{"compound": "barium tin sulfide (BaSn5S6)", "space_group": "Pmn21, No. 31", "system": "temperature: 600, bands: hse06, carriers: holes, doping: 19", "method": "r²SCAN's bands fitted to HSE06's (with spin-orbit coupling)", "HSE06+SOC band gap of the bands used [eV]": 1.56}
{"compound": "beryllium hydride", "space_group": "P41212, No. 92", "method": "HSE", "mean atomic volume [Å³ per atom]": 7.8, "measured": "BeH2 (Ibam): volume 8.09 Å³/atom (diffraction)"}
{"compound": "lead diselenide", "space_group": "Pa-3, No. 205", "system": "(100) surface", "method": "r²SCAN+rVV10", "E_vac − E_VBM [eV]": 4.53}
{"compound": "ZrSi2", "space_group": "Cmcm", "method": "r²SCAN", "net spin moment [μB per atom]": 0.00}
{"compound": "thallium lead lanthanum selenide (TlPb4LaSe6)", "space_group": "I41/amd, No. 141", "system": "temperature: 300", "method": "derived from AMSET without the carriers' screening of phonons (r²SCAN's bands fitted to HSE06's, with spin-orbit coupling), and from the phonons' Boltzmann equation (r²SCAN+rVV10)", "dimensionless figure of merit at 600 K, optimized over hole concentration, with the phonon thermal conductivity scaled from 300 K": 0.44}
{"compound": "sodium lanthanum oxide (Na2LaO2)", "space_group": "P-3m1, No. 164", "method": "r²SCAN+rVV10", "net spin moment [μB per atom]": 0.00}
{"compound": "SnGe2O6", "space_group": "P42/mnm, No. 136", "system": "gap: G0W0", "method": "r²SCAN with the gap of G0W0 from r²SCAN, with independent particles", "largest principal refractive index in the long-wavelength limit": 1.95, "single-oscillator energy E0 [eV]": 11.7}
{"compound": "NaBiTeSe", "space_group": "R3m, No. 160", "system": "temperature: 900, bands: hse06, carriers: holes, doping: 19", "method": "r²SCAN's bands fitted to HSE06's (with spin-orbit coupling)", "HSE06+SOC band gap of the bands used [eV]": 0.90}